First-principles data

With LDA, we obtain for vacancy-ordered double perovskite rubidium hexachlorotellurate ((001)-plane biaxial strain: -1.2%) a theoretical electronic band gap of 2.10 eV. Experimentally, unstrained Rb2TeCl6 (Fm-3m) has an optical gap of 2.38 eV (300 K, diffuse reflectance).